First-principles data

## Hg3 Mg3 Se5 Te1 [P3m1], at the lattice parameters of Cd₃Hg₃Se₅Te
MACE-MPA-0 (machine-learned potential) results
elastic constant C44: 12.91 GPa
Poisson's ratio (Hill average): 0.293
longitudinal speed of sound in a polycrystal: 3.143 km/s
transverse speed of sound in a polycrystal: 1.701 km/s
elastic Debye temperature: 178.6 K

## silver aluminium selenide [P-4m2], (001) plane strained biaxially by +3%
DFT-HSE06 results
strain normal to the (001) plane: -3.514 %

## rhombohedral BFO
DFT-r2SCAN results
volume: 12.4 Å³/atom
experiment: volume = 12.40 Å³/atom (10 K, diffraction)

## C₂H₆Cl₅SeTa [Cmc2₁], [001]–[100] shear strain: +1.12%
MACE-MPA-0+D3(BJ) (machine-learned potential) results
energy relative to the unstrained cell: -0.002 meV/atom
shear stress: -0.014 GPa

## copper iron sulfide [I-4], +4.5% uniaxial strain parallel to [001]
optB88-vdW results
magnetic moment: 0.00 μB/atom

## Ru1 Sc6 Te2 [P-62m]
DFT-HSE06 results
remark: doubtful: it includes the strain energy of another functional's geometry
formation energy: -0.83 eV/atom

## Co9 Hf2 Nb1 [R-3m]
DFT-r2SCAN results
density: 11.05 g/cm³
mean distance to the nearest neighbour: 2.419 Å
lattice constant a: 4.687 Å
lattice constant c: 23.22 Å
mean distance from the Nb site to its 20 nearest neighbours: 2.940 Å

## Pt2 Se10 Zr3 [C2/m]
sX-LDA results
computed band gap: 0.57 eV

## S8 Sn3 Ti1 [P3m1]
r2SCAN+D3(BJ) results
volume: 22.1 Å³/atom

## Sr2Ca2MgCdP4 [Cm], +2% uniaxial strain along [100]
DFT-HSE06 results
computed smallest direct gap: 2.002 eV

## HgCd3STe3 [R3m], on the lattice of HgZn3STe3
WC results
computed band gap: 0.00 eV

## Ti₂GaC MAX phase [P6₃/mmc], -1.2% uniaxial strain parallel to [0001]
DFT-PBEsol results
volume: 13.2 Å³/atom